KScO₂ [P4/nmm] by LAK => calculated smallest direct gap 4.201 eV
rock-salt SrO, [110] axis strained uniaxially by -0.5% by DD-PBE0 => calculated smallest direct gap 5.668 eV; vs measured: SrO (Fm-3m): smallest direct gap 5.79 eV (at X, at an unstated temperature, by optical measurements, on a single crystal)
half-Heusler TiPtGe [F-43m], +1% uniaxial strain along [001] by DSH => calculated smallest direct gap 2.425 eV
monoclinic HfO₂, [100] axis strained uniaxially by -1.2% by HSE06 => calculated smallest direct gap 5.785 eV; vs measured: unstrained HfO2 (monoclinic, P21/c): smallest direct gap 5.61 eV (powder, 300 K, diffuse reflectance)